DFT results

crystal, symmetry, case, experimental value, functional, calculated bandgap [eV]
BaScGeF, P4/nmm, under biaxial strain of +2% in the (110) plane, -, DD-r²SCANH, 1.51
SrGaSi, P-6m2, -, -, HISS+SOC, 0.00
rutile germanium(IV) oxide, P4_2/mnm, shear strain of +3.6% between the [001] and [100] directions, "unstrained GeO2 (rutile, P42/mnm): band gap = 4.6 eV (single crystal, spectroscopic ellipsometry)", r2SCAN, 2.50
TiAgCu4, F-43m, -, -, r²SCAN+SOC, 0.00
LiZn2AlO4, I-42m, -, -, DD-RSH-CAM, 6.43
Zr2AlSi2, Immm, -, -, HSE06, 0.00
Zr6Ni2ON, C2/m, -, -, LDA, 0.00
Ba2H2Br3Cl, Pm, -, -, DD-r²SCANH, 7.37